Calculated properties

B1WC gives CuIn2AsSe2 [No. 119] (under biaxial strain of -1.5% in the (001) plane) a theoretical smallest direct gap of 0.393 eV. AFQMC gives PNS [No. 24] a cohesive energy of 3.927 eV/atom. r²SCAN-L predicts that LaYV2O8 [No. 119] has a volume of 14.3 Å³ per atom. hybrid DFT (HSE06) predicts that Na2POF5 [No. 44] has a lowest optical phonon at the zone centre (negative if imaginary) of -67.49 cm⁻¹. DFT (PBEsol) gives SrIrRhO6 [No. 149] a lowest optical phonon at the zone centre (negative if imaginary) of 116.9 cm⁻¹. hybrid DFT (HSE06) predicts that In2NAs [P-4m2] (-0.8% biaxial strain in the (001) plane) has a density of states within about 0.2 eV of the Fermi level of 0.101 states/eV per atom. DFT (PBEsol) predicts that ZrMoGe4 [No. 65] has an energy of formation of -0.32 eV per atom. MN12-SX gives Cd2Zn4S2TeSe3 [C2] a theoretical smallest direct gap of 1.814 eV. DFT (r2SCAN) gives Ti2Se3 [No. 167] a density of states within about 0.2 eV of the Fermi level of 0.598 states/eV per atom. hybrid DFT (HSE06) gives TaCoGe [No. 129] a theoretical band gap of 0.00 eV. HSEsol gives AlCu [No. 191] (remark: doubtful: differences from other cells or methods may come from unequal k-meshes, smearings or other settings; without LO-TO splitting) a top optical phonon of 354 cm⁻¹. DFT (r2SCAN) predicts that Mg2Hg2Se3Te [No. 160] (cell parameters taken from Cd2Hg2Se3Te) (remark: without LO-TO splitting) has a top optical phonon of 297 cm⁻¹. DFT (r2SCAN) gives Sr2Sb2O7 [Imma] (-2.4% biaxial strain in the (001) plane) a lowest optical phonon at the zone centre (negative if imaginary) of 51.71 cm⁻¹, a mean electronic relative permittivity of 3.636 and a long-wavelength refractive index (mean over directions) of 1.907. r²SCAN+rVV10 gives Na2NiSnTe4 [No. 82] (remark: doubtful: the gap is so narrow that the bands may be crossed or inverted) a theoretical band gap of 0.13 eV. DFT (PBEsol) predicts that LaGeN2F [No. 63] (-0.8% strain applied along the [100] axis) has an energy relative to the unstrained cell of 0.356 meV/atom and a uniaxial stress, positive in tension of -0.932 GPa. r²SCAN+D4 predicts that SrCaSF2 [No. 107] (1:1 superlattice) has a mean electronic relative permittivity of 3.514, a long-wavelength refractive index (mean over directions) of 1.874 and a birefringence (extraordinary less ordinary index) of -0.135. hybrid DFT (HSE06) gives hexagonal cadmium telluride (at 4 GPa) (remark: without LO-TO splitting) a top optical phonon of 164 cm⁻¹. In experiments on CdTe (F-43m) at ambient pressure, the highest zone-centre phonon is 141 cm⁻¹ (Raman scattering). DFT (r2SCAN) gives LiSeAsS [No. 6] a lowest optical phonon at the zone centre (negative if imaginary) of 104.4 cm⁻¹. Stillinger-Weber (force field) predicts that Cd2HgZn3S6 [No. 156] has a shear modulus (Hill average) of 34.28 GPa, a Young's modulus (Hill average) of 90.23 GPa, an elastic constant C11 of 135.5 GPa, an elastic constant C12 of 57.34 GPa, an elastic constant C13 of 54.24 GPa and an elastic constant C33 of 132.4 GPa. DFT (PBEsol) predicts that ScPd2Ag [No. 123] has a volume of 15.8 Å³ per atom. DFT (r2SCAN) gives NbTaW2Mo4 [P4/mmm] a resistivity at 300 K of 5.4 μΩ cm. hybrid DFT (HSE06) predicts that AgPbTeF [No. 129] (at 6 GPa) has a theoretical smallest direct gap of 2.298 eV. BEEF-vdW gives RbAlSe2 [No. 166] a mean electron mass of 0.17 electron masses. DFT (r2SCAN) gives Cs5H3F2 [No. 12] (under biaxial strain of -1.2% in the (001) plane) a static permittivity of 8.5. rev-vdW-DF2 gives Heusler NbRu2Al (under biaxial strain of +1.5% in the (001) plane) a volume of 14.9 Å³ per atom. Experimentally, unstrained NbRu2Al (Fm-3m) has a volume of 14.43 Å³/atom (diffraction). PET-MAD-S 1.6 (machine-learned potential) gives AgInZrSe3 [No. 11] a shear modulus (Hill average) of 13.47 GPa, a Young's modulus (Hill average) of 35.43 GPa, a highest zone-centre vibration of the computed cell of 230.5 cm⁻¹, a Poisson's ratio (Hill average) of 0.315, a longitudinal speed of sound in a polycrystal of 2.885 km/s and a transverse speed of sound in a polycrystal of 1.500 km/s. OFR2 predicts that CuAl5 [P-3m1] has a volume of 15.0 Å³ per atom. DFT (LDA) predicts that InAl2N3 [No. 36] has a volume of 11.6 Å³ per atom. hybrid DFT (HSE06) predicts that Cu4SnSb [No. 166] (remark: doubtful: the cells may differ in a second way, such as a distortion that only some of them made, so their differences needn't come from the stated change) has a density of states within about 0.2 eV of the Fermi level of 0.239 states/eV per atom. LC-ωPBE predicts that SrZn3S4 [No. 123] has a theoretical smallest direct gap of 6.140 eV. DFT (r2SCAN) predicts that TiMo [No. 35] has a volume of 16.1 Å³ per atom. PET-MAD-S 1.6 (machine-learned potential) predicts that half-Heusler ZrPdSn (under biaxial strain of +2% in the (111) plane) has an energy relative to the unstrained cell of 11.75 meV/atom and a mean in-plane stress, positive in tension of 4.261 GPa.